Simulation summary

With r²SCAN+rVV10, we obtain for MnPtSe4 in P2/m a volume of 22 Å³/atom.
With r2SCAN meta-GGA, we obtain for the cesium iridium oxide CsIrO3 in P6_3/mmc, #194 a volume of 18 Å³/atom.
Calculations on Mo2V4Ge3C3 in C2/c, #15 with r2SCAN meta-GGA yield a volume of 12 Å³/atom.
Calculations on SrBF4Br in Pmn2_1, #31 with r2SCAN meta-GGA yield a volume of 15 Å³/atom.
With r2SCAN meta-GGA, we obtain for PdSi in P4/nmm a volume of 14 Å³/atom. Experimentally, PdSi (Pnma) has a volume of 14.65 Å³/atom (diffraction).
Calculations on C10H9N3O2S in P-1 with r²SCAN+rVV10 yield a volume of 10 Å³/atom.
Calculations on LaCuNb2O7Br in P4/mmm with r²SCAN+U yield a volume of 15 Å³/atom.
Calculations on La3SbAs in Pnma with r²SCAN+rVV10 yield a volume of 32 Å³/atom.
With r2SCAN meta-GGA, we obtain for CaPt2Al intermetallic in Pmmn, #59 a volume of 20 Å³/atom.
Calculations on CuAuZn2 intermetallic in Pmmn, #59 with r2SCAN meta-GGA yield a volume of 14 Å³/atom. As measured, CuAuZn2 (Fm-3m) has a volume of 14.26 Å³/atom (diffraction).
Calculations on the tungsten aluminum boride W2AlB in P6_3/mmc, #194 with r2SCAN meta-GGA yield a volume of 14 Å³/atom.
Calculations on the manganese iron aluminum carbide Mn2FeAlC in P4/mmm, #123 with r2SCAN meta-GGA yield a volume of 12 Å³/atom.
With r²SCAN+rVV10, we obtain for the thallium barium vanadium selenide TlBaVSe4 in P2_1/m, #11 a volume of 30 Å³/atom.
Calculations on Nb6CoAl intermetallic in Pm-3, #200 with r2SCAN meta-GGA yield a volume of 17 Å³/atom.
With r2SCAN meta-GGA, we obtain for SrAl5 intermetallic in P6/mmm, #191 a volume of 21 Å³/atom.
With r²SCAN+rVV10, we obtain for the calcium hafnium selenide CaHfSe3 in P6_3/mmc, #194 a volume of 26 Å³/atom.
Calculations on RaPtAsO6 in P312 with r2SCAN meta-GGA yield a volume of 15 Å³/atom.
Calculations on the cesium platinum arsenide Cs2PtAs in Amm2, #38 with r²SCAN+rVV10 yield a volume of 35 Å³/atom.
Calculations on beta-tricopper antimonide with r2SCAN meta-GGA yield a volume of 15 Å³/atom.
With r²SCAN+U, we obtain for NiMn2O4 (nickel manganite) in Fdd2, #43 a volume of 11 Å³/atom. As measured, NiMn2O4 (Fd-3m) has a volume of 10.77 Å³/atom (diffraction).
With r²SCAN+rVV10, we obtain for In5I5Br in C2/m a volume of 39 Å³/atom.
With r2SCAN meta-GGA, we obtain for the cesium tungsten fluoride Cs4WF10 in I4, #79 a volume of 23 Å³/atom.
With r²SCAN+rVV10, we obtain for CsEu2Cl6 in P-31m a volume of 37 Å³/atom.
Calculations on CsTl2PuCl6 in P21/c with r²SCAN+U yield a volume of 36 Å³/atom.